DFT results

Cu3Fe3SSe5 in P3m1 by rev-vdW-DF2 -> magnetic moment per atom 0.62 μB per atom
Ge4Si in C2/m by GGA-PBEsol -> calculated energy gap 0.35 eV [expt.: Ge0.8Si0.2 (diamond, random alloy, Fd-3m): band gap = 0.85 eV (300 K)]